Calculations on Zr-site Ta in Hf$_{2}$ZrS$_{2}$Se$_{4}$ in P$\bar{3}$m1 (1-in-4 replacement) with r²SCAN+D3(BJ) (remark: doubtful: the moment doesn't fit the electron count, so bands are partly filled on this k-mesh) yield a net spin moment of the cell of 0.778 μB and a largest spin moment on one atom of 0.299 μB.

With HSE06, we obtain for neutral Al on the Ga site (site 1 of 5) in Ga$_{5}$AlAsSb$_{5}$ in Pm (24-atom supercell, elemental reference states) (remark: doubtful: it includes the strain energy of another functional's geometry) a formation energy of -0.12 eV.

Calculations on intermetallic CrFe$_{2}$Rh$_{3}$ in Cmmm with PET-OMat-S (machine-learned potential) yield a volume of 13.2 Å³/atom.

With PBEsol, we obtain for the (100) surface of UPS in P4/nmm (9.3 Å film) a work function of 3.59 eV.

Calculations on the (100) surface of Ba3Pd2Ga2 in Immm (4.3 Å film) with r²SCAN yield a surface energy of 0.58 J/m2.

As measured, undoped BaSi2 (orthorhombic BaSi2 type, Pnma) has a band gap of 1.3 eV (300 K, indirect). With r²SCAN, we obtain for Ba-site Ti (9-fold site) in orthorhombic barium disilicide (1-in-8 replacement) a theoretical widest gap near the Fermi level of 0.470 eV and a theoretical gap between filled and empty levels of 0.470 eV.

With HSE06, we obtain for intermetallic Y$_{6}$PdBi$_{2}$ (10$\bar{1}$0) in P$\bar{6}$2m (slab thickness = 21.7 Å) a work function of 2.90 eV.

Calculations on CuAg$_{3}$Zn$_{2}$Sn$_{2}$S$_{8}$ in P1 with r²SCAN+SOC yield a volume of 22.2 Å³/atom.

With HSE06, we obtain for La$_{4}$Y$_{2}$C$_{3}$Se$_{3}$ in C2/m (remark: doubtful: the cell and its end members may not have kept one structure) an energy of mixing from Y2CSe and La2CSe in the R-3m structure of 28.43 meV/atom.

Calculations on the (001) surface of Ir8Rh2Co in C2/m (11.6 Å film) with HISS yield a density of states within about 0.2 eV of the Fermi level of 0.502 states/eV per atom, a spin polarisation near the Fermi level of -5.07 % and a largest spin moment on one atom of 2.426 μB.

Calculations on Pb-site Ga in cesium lead bromide (CsPbBr$_{3}$) in R$\bar{3}$c (1-in-6 replacement) with LDA yield a substitution energy of 0.66 eV.

With r²SCAN, we obtain for a neutral vacant O site (1-fold site) in SrGeV$_{2}$O$_{8}$ in P$\bar{3}$ (36-atom host supercell) (remark: doubtful) a largest spin moment on one atom of 1.066 μB.

As measured, ZrSe3 (P21/m) has a = 5.411, b = 3.749, c = 9.44 Å (on the paper's own axes). Calculations on zirconium triselenide (ZrSe$_{3}$) in P2$_{1}$/m with r²SCAN+D3(BJ) yield a lattice constant a of 5.428 Å, a lattice constant b of 3.759 Å, a lattice constant c of 9.479 Å and a β of the conventional cell of 97.46 °.

With SCAN+rVV10, we obtain for a neutral vacant Te site (site 7 of 8) in vanadium tungsten molybdenum telluride (V$_{2}$WMoTe$_{8}$) in P3m1 (48-atom supercell, elemental reference states) (remark: doubtful: it includes the strain energy of another functional's geometry) a formation energy of 1.65 eV.

With r²SCAN, we obtain for Te substituting for As in In3AlN3As in Pm (1 in 4) a lattice constant a of 5.530 Å, a lattice constant b of 3.561 Å, a lattice constant c of 7.342 Å, a mean distance from the doped site to its 4 nearest neighbours of 2.834 Å and a change in volume per atom of 2.987 %.

Calculations on the (010) surface plane of titanium platinum silicide (TiPtSi$_{2}$) in Pmn2$_{1}$ (slab thickness = 11.1 Å) with PBEsol yield a surface energy of 1.76 J/m2.

Calculations on ScInGaAlN$_{4}$ in Pm with PET-MAD-S 1.6 (machine-learned potential) yield a formation energy of -0.99 eV/atom.

In experiments on Te (A8, P3121), the work function is 4.73 eV (thermionic). Calculations on the (311) surface plane of tellurium (Te) in Pm$\bar{3}$m (slab thickness = 9.5 Å) with PBEsol yield a work function of 4.78 eV.

Calculations on Se-site Br in hafnium cobalt selenide (Hf$_{6}$CoSe$_{2}$) in P31m (1-in-6 replacement) with PBEsol yield a density of states within about 0.4 eV of the Fermi level of 0.634 states/eV per atom.

Calculations on intermetallic Mg$_{4}$ZnGa (110) in P4/mmm (slab thickness = 11.5 Å) with r²SCAN yield a mean distance to the nearest neighbour of 2.842 Å, a distance between the film's outermost nuclei of 9.292 Å and a shortest distance between two atoms of 2.788 Å.

With vdW-DF3-opt1, we obtain for the (101) surface of InBi in P4/nmm (6.9 Å film) (remark: doubtful: it includes the strain energy of another functional's geometry) a surface energy of 0.40 J/m2.

With PBEsol, we obtain for intermetallic Cs$_{2}$Ga$_{3}$ (101) in I4/mmm (slab thickness = 11.6 Å) a theoretical band gap of 0.00 eV.

With r²SCAN, we obtain for neutral H at an interstitial site in titanium iridium germanide (Ti$_{2}$IrGe$_{2}$) in P4/mnc (40-atom supercell, elemental reference states) a formation energy of 0.12 eV.

With r²SCAN, we obtain for the (010) surface plane of sodium cobalt nickel oxide (NaCoNi$_{2}$O$_{6}$) in C2/m (slab thickness = 12.5 Å) a theoretical band gap of 0.77 eV.